Calculated properties

When UHg2 [P6/mmm, no. 191] (+2.4% biaxial strain in the (0001) plane) is calculated with DFT (LDA), the theoretical energy band gap is 0.0 eV.

We ran HSE06+D3(BJ) on C16H4F6P2Se2 [P-1, no. 2] and found that its theoretical energy band gap is 2.0 eV.

We ran hybrid DFT (HSE06) on Ta3Zr2Fe2 [C2/m, no. 12] (+2.4% biaxial strain in the (001) plane, other dimensions held) and found that its theoretical energy band gap is 0.0 eV.

When Fe2PdAl2B2 [Cmmm, no. 65] (-0.8% biaxial strain in the (001) plane) is calculated with HISS, the theoretical energy band gap is 0.0 eV.

We ran HSE06+D3(BJ) on Hf3PtSe8 [P-1, no. 2] (P-1 order) and found that its theoretical energy band gap is 0.8 eV.

When AlGaS2Te [Pmm2, no. 25] is calculated with r2SCAN0, the theoretical energy band gap is 4.1 eV.

When Sr2Ca2AsBiO [I4mm, no. 107] (-1.5% biaxial strain in the (110) plane) is calculated with DFT (r2SCAN), the theoretical energy band gap is 1.2 eV.

We ran WC on Na2MgZrSeS3 [C2/m, no. 12] (C2/m order with 50% unlike pairs) and found that its theoretical energy band gap is 1.0 eV.

We ran DFT-PBEsol on TaCoAl5 [P4/mmm, no. 123] and found that its theoretical energy band gap is 0.0 eV.

We ran hybrid DFT (HSE06) on Fe3Co2Pt4Ni3 [P2/m, no. 10] and found that its theoretical energy band gap is 0.0 eV.

Experimentally, unstrained Bi2OS2 (tetragonal layered, CeOBiS2 type, P4/nmm) has a band gap of 0.99 eV (powder, diffuse reflectance). When Bi2OS2 [P4/nmm] (-1.5% biaxial strain in the (001) plane) is calculated with DFT (LDA), the theoretical energy band gap is 0.9 eV.

We ran hybrid DFT (HSE06) on Y4N2STe2 [C2/m, no. 12] (+0.8% uniaxial strain along [001]) and found that its theoretical energy band gap is 1.6 eV.

When discandium carbide [P-3m1, no. 164] is calculated with MS2, the theoretical energy band gap is 0.0 eV.

We ran DFT (LDA) on UFe2P2 [P4/nmm] and found that its theoretical energy band gap is 0.0 eV.

We ran hybrid DFT (HSE06) on ordered Cs0.5Na0.5Br [P4/nmm, no. 129] (+1.5% biaxial strain in the (001) plane, other dimensions held) and found that its theoretical energy band gap is 5.0 eV.

We ran HSE03+SOC on InGa3Al3As7 [R3m, no. 160] and found that its theoretical energy band gap is 0.9 eV.

When Nb7Ni [R-3m, no. 166] is calculated with hybrid DFT (HSE06), the theoretical energy band gap is 0.0 eV.

When ordered YAs0.5Sb0.5 [P3m1, no. 156] is calculated with N12-SX, the theoretical energy band gap is 0.0 eV.

We ran HISS on C16H6F4N2O2 [P21/c, no. 14] and found that its theoretical energy band gap is 1.9 eV.

When Hf2WS2Se4 [P3m1] is calculated with vdW-DF, the theoretical energy band gap is 0.0 eV.

We ran hybrid DFT (HSE06) on Ca3Fe2O4Cl2 [I4/mmm, no. 139] (on the lattice of Sr3Fe2O4Cl2) and found that its theoretical energy band gap is 0.0 eV.

In experiments on unstrained SnO2 (rutile, P42/mnm), the band gap is 3.8 eV (powder, UV-vis-NIR diffuse reflectance). When tetragonal rutile stannic oxide (-2.25% biaxial strain in the (100) plane, other dimensions held) is calculated with GLLB-SC, the theoretical energy band gap is 3.9 eV.

We ran DFT-PBEsol on Ti3Rh2In3 [P-62m, no. 189] and found that its theoretical energy band gap is 0.0 eV.

We ran GLLB-SC on Li2SrNb2O7 [I4/mmm] (+1% biaxial strain in the (001) plane) and found that its theoretical energy band gap is 3.8 eV.

We ran B3PW91 on MgZn2SSe2 [Imm2, no. 44] and found that its theoretical energy band gap is 3.1 eV.

We ran HISS on beta-CoGa (at 15 GPa) and found that its theoretical energy band gap is 0.0 eV.

When MnCoCdSi [P4mm, no. 99] is calculated with revTPSS, the theoretical energy band gap is 0.0 eV.

When BaLuAgS3 [Cmcm, no. 63] (-1% biaxial strain in the (001) plane) is calculated with DFT-PBEsol, the theoretical energy band gap is 1.4 eV.

When Pt7Ge3Si [P-6m2, no. 187] is calculated with r2SCAN+D3(BJ)-ATM, the theoretical energy band gap is 0.0 eV.

We ran optB88-vdW on Re5In [Cmmm, no. 65] and found that its theoretical energy band gap is 0.0 eV.

When PbCd2ZnSe4 [P1, no. 1] (P1 order with 54% unlike pairs) is calculated with hybrid DFT (HSE06), the theoretical energy band gap is 1.6 eV.

We ran hybrid DFT (HSE06) on Cu2ZnGeSTe3 [Amm2, no. 38] and found that its theoretical energy band gap is 0.0 eV.